First-principles data

As measured, TiSrO3 (cubic perovskite, Pm-3m) has a highest zone-centre phonon of 546 cm⁻¹ (earlier experimental reports).
Task: estimate the r²SCAN result for TiSrO3 (space group R-3) (remark: without LO-TO splitting).
Answer: highest Γ-point phonon frequency 702 cm^-1

Q: What does r²SCAN give for SnSrO3 (space group C2/m) (lattice fixed to that of CaSnO3) (remark: without LO-TO splitting)?
A: The highest Γ-point phonon frequency is 749 cm^-1.

Q: What does vdW-DF3-opt2 give for Nb2Ti6CN (space group Fm-3m)?
A: The density of states within about 0.4 eV of the Fermi energy is 0.801 states/eV per atom and the mixing energy relative to Ti3NbN and Ti3NbC in the Pm-3m structure is -7.724 meV/atom.

Task: estimate the HSE06 result for AlCuBe2Te4 (space group I-42m) (pressurized to 4.5 GPa).
Answer: lowest zone-centre optic mode frequency (negative when imaginary) 74.85 cm^-1

Experimentally, Cu4BaAs2 (R-3m) at ambient pressure has a volume of 18.09 Å³/atom (diffraction).
Task: estimate the PBEsol result for Cu4BaAs2 (space group Cmmm) (pressurized to 20 GPa).
Answer: volume per atom 14.8 Å^3/atom

Task: estimate the WC result for NbTa4 (space group R-3m).
Answer: density of states within about 0.2 eV of the Fermi energy 1.341 states/eV per atom

Task: estimate the PBEsol result for CuNa4KO2Se (space group P4/mmm) (+3% [001] uniaxial strain).
Answer: εs 8.8

Q: What does r²SCAN give for Al4MgSr (space group P6/mmm) (+1% [11-20] uniaxial strain) (remark: doubtful: the k-mesh, or the interpolation on it, may be too coarse)?
A: The strain energy is 0.344 meV/atom and the uniaxial stress (+ tensile, − compressive) is 0.369 GPa.

Task: estimate the r²SCAN result for MoNbN (space group P4/nmm) ((001) plane strained biaxially by +2%).
Answer: lowest zone-centre optic mode frequency (negative when imaginary) 133.9 cm^-1

Task: estimate the r²SCAN result for La3AlS6 (space group P3m1).
Answer: ρ 4.252 g/cm³, average nearest-neighbor distance ⟨dNN⟩ 2.720 Å, lattice parameter a 4.488 Å, c-axis length 14.24 Å and average of the 4 shortest interatomic distances from the Al site 2.535 Å

Q: What does PBEsol give for Sr2Ba2As2O (space group I4/mmm)?
A: The bulk modulus B is 48 GPa.

Q: What does r2SCANh+SOC give for Bi2Mg3CaN6 (space group P1)?
A: The computed band gap Eg is 1.61 eV.

Task: estimate the LDA result for AgPdY2 (space group P4/mmm) ((110) plane strained biaxially by -1%).
Answer: strain energy 1.853 meV/atom and avg. in-plane stress (+ = tension) -1.372 GPa

Task: estimate the PET-OMat-S (machine-learned potential) result for GaCuNi (space group Amm2).
Answer: bulk modulus B 108 GPa

Q: What does r²SCAN give for HgMg3S4 (space group P-43m) (+3% biaxial strain parallel to (110), zero out-of-plane strain)?
A: The strain energy is 16.87 meV/atom and the avg. in-plane stress (+ = tension) is 3.625 GPa.

Task: estimate the rSCAN result for TaGaO4 (space group Cmmm) (+2% [100] uniaxial strain).
Answer: strain energy 7.139 meV/atom and uniaxial stress (+ tensile, − compressive) 10.95 GPa